Calculated properties

At the mBEEF level, orthorhombic In2Al2PAs3 (space group No. 35) (-3% (001) biaxial strain) shows an atomic volume of 24 Å³/atom. According to DFT-LDA, CH3Cl (space group P21/c) has an atomic volume of 11 Å³/atom. At the CHGNet 0.3.0+D3(BJ) (machine-learned potential) level, Ga3AlTeSe3 (space group P3m1) (+1% biaxial strain in the (0001) plane) shows an atomic volume of 25 Å³/atom. At the r²SCAN level, monoclinic Cs2UO2Cl4 (space group No. 12) (+3% (010) biaxial strain) shows an atomic volume of 31 Å³/atom. Experiment gives unstrained Cs2UO2Cl4 (C2/m) a volume of 28.39 Å³/atom (20 K, diffraction). According to GGA-PBEsol, tetragonal MgAg2GeS4 (space group No. 121) has an atomic volume of 22 Å³/atom. At the GGA-PBEsol level, RuPt3 (space group P4/nmm) (at 10 GPa) shows an atomic volume of 14 Å³/atom. According to DFT-LDA, cubic Mn3Ga (space group No. 225) (external pressure of 3 GPa) has an atomic volume of 11 Å³/atom. At the MS1 level, orthorhombic MgYPd (space group No. 62) shows an atomic volume of 22 Å³/atom. According to r²SCAN, tetragonal Fe7Pd9 (space group No. 139) (-0.5% (110) biaxial strain) (remark: not the ground state) has an atomic volume of 14 Å³/atom. At the SevenNet-0 (machine-learned potential) level, rhombohedral AgIn2H7 (space group No. 166) shows an atomic volume of 10 Å³/atom. At the GGA-PBEsol level, tetragonal Sn8GaN4 (space group No. 87) shows an atomic volume of 20 Å³/atom. According to PET-OMAD-S (machine-learned potential), A15 Nb3Al (space group Pm-3n) (at 1.5 GPa) has an atomic volume of 17 Å³/atom.